First-principles data

DSH+SOC gives TaGa2AsO8 (Cmmm) (-3.6% biaxial strain parallel to (010)) a computed band gap of 4.89 eV. HLE16 gives Cs4SeTe (R-3m) a mean electronic relative permittivity of 2.839, a long-wavelength refractive index (mean over directions) of 1.685 and a birefringence (extraordinary less ordinary index) of 0.003. HSE06 hybrid DFT gives Hg5SSe3Te (R3m) a computed band gap of 0.00 eV. HSE06 hybrid DFT predicts that CuPt2Nb (P4/mmm) has a computed band gap of 0.00 eV. MS0 gives KC2S2 (I4/mmm) a hole mass (harmonic mean over directions) of 1.183 m_e. r2SCAN meta-GGA predicts that Ru2CaP2 (I4/mmm) (keeping the YbRu2P2 lattice) has a mean distance to the nearest neighbour of 2.476 Å and a mean distance from the Ca site to its 16 nearest neighbours of 3.122 Å. In experiments on Co2Zr (Fd-3m), the volume is 13.89 Å³/atom (diffraction). vdW-DF-cx gives C15 Co2Zr (Fd-3m) a volume of 13.2 Å³/atom. r2SCAN meta-GGA gives TaCdN2 (I4_1/amd) a density of states within about 0.2 eV of the Fermi level of 0.451 states/eV per atom. MACE-MPA-0 (machine-learned potential) predicts that Cs2Ge2O3 (R-3m) has a bulk modulus of 24 GPa. r2SCAN+D3(BJ) predicts that As3P (P-1) has a formation energy of 0.02 eV/atom. r2SCAN meta-GGA gives Al4CSO3 (Cmc2_1) a computed band gap of 4.54 eV. r2SCAN+rVV10 predicts that CoCu2SiSe4 (I-42m) (remark: not the ground state) has a volume of 20.5 Å³/atom.